DFT results

MgMnCo2 (P4/mmm), -0.75% biaxial strain in the (001) plane by DFT-r2SCAN → lowest zone-centre optic mode frequency (negative when imaginary) 193.4 cm⁻¹
Tl2Pb2S3 (C2/m, #12), +2% (001) biaxial strain, out-of-plane dimension fixed by rVV10 → lowest zone-centre optic mode frequency (negative when imaginary) 30.96 cm⁻¹
Y3Al (Pm-3m, #221) by DFT (LDA) → average volume per atom 25.2 Å3/atom
WNbCSi (Pmm2, #25), fixed WMoCSi cell by MS0 → calculated energy band gap 0.00 eV
InGaB4N6 (Cm) by DFT-PBEsol → lowest zone-centre optic mode frequency (negative when imaginary) 49.56 cm⁻¹
Ta3W2Mo (P2/m) by HISS → average volume per atom 16.7 Å3/atom
chalcopyrite ZnSiAs2 (I-42d) by DFT-PBEsol (remark: without LO-TO splitting) → highest-frequency Γ mode without LO–TO splitting 390 cm⁻¹
Ca2SiO4 (Pbam, #55) by DFT-r2SCAN → crystal density 3.700 g/cm³, mean nearest-neighbour distance 1.945 Å, a-axis length 5.606 Å, lattice constant b 9.155 Å, c 3.012 Å, mean distance d_avg of the 6 nearest atoms from the Si site 1.873 Å; vs expt.: Ca2SiO4 (phase not stated): density 2.97 g/cm³ (293 K, approximate)
NbAs (I41md) by DFT-PBEsol (remark: without LO-TO splitting) → highest-frequency Γ mode without LO–TO splitting 271 cm⁻¹; vs expt.: highest zone-centre phonon 268 cm⁻¹ (at room temperature, by Raman spectroscopy, on a single crystal)
BaYZn4 (Immm, #71) by MACE-MPA-0 (machine-learned potential) (remark: doubtful: it relaxed to a cell whose proportions differ from the given one's by over 8%) → bulk modulus B 39 GPa
CdAlB4 (Immm, #71), fixed MgAlB4 cell by DFT-PBEsol → λ_e-ph 0.302, electronic mean free path at room temperature 30.06 nm
Ni5Pd3Ag2 (C2, #5) by BLYP → net magnetization 0.36 μ_B/atom
Ga2Al3As5 (Cm), at 1 GPa by mBEEF → average volume per atom 22.6 Å3/atom
Hg3Zn2Se2Te3 (R3m, #160) by DFT-r2SCAN → a-axis length 4.396 Å, c 54.25 Å, crystal density 6.986 g/cm³, mean nearest-neighbour distance 2.641 Å
In4AlP2Sb3 (R3m, #160) by r2SCAN+rVV10 → calculated energy band gap 0.00 eV
VTa3 (P4/mmm, #123), fixed VW3 cell by DFT-HSE06 → average DOS within approximately ±0.2 eV of the Fermi level 1.099 states/eV per atom, average band velocity magnitude at E_F 5.931 10⁵ m/s
CaPtCuSi2 (I-4m2, #119) by DFT-PBEsol → bulk modulus B 119 GPa
TeN2 (Fd-3m, #227), fixed WN2 cell by DFT-HSE06 (remark: without LO-TO splitting) → highest-frequency Γ mode without LO–TO splitting 1223 cm⁻¹
PtTeS (P3m1) by HSE06+D3(BJ) (remark: doubtful: the cell and its end members may not have kept one structure) → mixing energy relative to PtS2 and PtTe2 in the P-3m1 structure 43.53 meV per atom
Al7Sn3 (C2/m) by DFT-PBEsol → average volume per atom 19.6 Å3/atom
Ni4ZnSb (C2/m) by DFT-r2SCAN → average DOS within approximately ±0.2 eV of the Fermi level 0.629 states/eV per atom
BaZrN2 (P4/nmm, #129) by DFT-r2SCAN → crystal density 5.832 g/cm³, mean nearest-neighbour distance 2.236 Å, a-axis length 4.170 Å, c 8.402 Å, mean distance d_avg of the 5 nearest atoms from the Zr site 2.167 Å; vs expt.: a = 4.161, c = 8.392 Å (powder, diffraction)
La3NiAg2 (P4/mmm), on the lattice of Y3NiAg2 by DFT-r2SCAN → average DOS within approximately ±0.2 eV of the Fermi level 0.958 states/eV per atom
Cs2CaTeS (Ima2) by DFT (LDA) → reciprocal of the direction-averaged inverse hole effective mass 0.904 m₀
BaPdAgGa (R3m, #160) by DFT-PBEsol → lowest zone-centre optic mode frequency (negative when imaginary) 56.34 cm⁻¹, ab-plane electron-phonon resistivity at room temperature 17.48 μΩ·cm, ρ_c (phonon-limited, 300 K) 100.5 μΩ·cm, λ_e-ph 0.501, electronic mean free path at room temperature 5.887 nm
CdHgVO4 (Cm, #8) by DFT (LDA) (remark: doubtful: it includes the strain energy of another functional's geometry) → ΔE_f -1.53 eV/atom
Cs3AgTe (P63/m) by optB88-vdW (remark: doubtful) → average DOS within approximately ±0.2 eV of the Fermi level 0.369 states/eV per atom
CuAuV2O6 (R3, #146) by DFT-HSE06 (remark: doubtful: the cell and its end members may not have kept one structure) → mixing energy relative to CuVO3 and AuVO3 in the R-3 structure 26.65 meV per atom
PtO (P42/mmc) by PET-OMAD-S (machine-learned potential) → C44 42.31 GPa, ν (Hill average) 0.408, v_L (polycrystal) 4.282 km/s, isotropic aggregate V_S 1.691 km/s, θ_D from elastic constants 244.7 K
Ge4Sn2S4TeSe (Cm), -1% biaxial strain in the (001) plane by DFT-r2SCAN (remark: doubtful: it relaxed to a cell whose proportions differ from the given one's by over 8%; without LO-TO splitting) → highest-frequency Γ mode without LO–TO splitting 266 cm⁻¹
Na2LiAg2AuC6 (C2) by DFT-PBEsol (remark: doubtful) → electron effective mass m* 0.36 m₀
SnSTe (I212121) by DFT-HSE06 → longest center-to-vertex distance in the Te coordination polyhedron 2.741 Å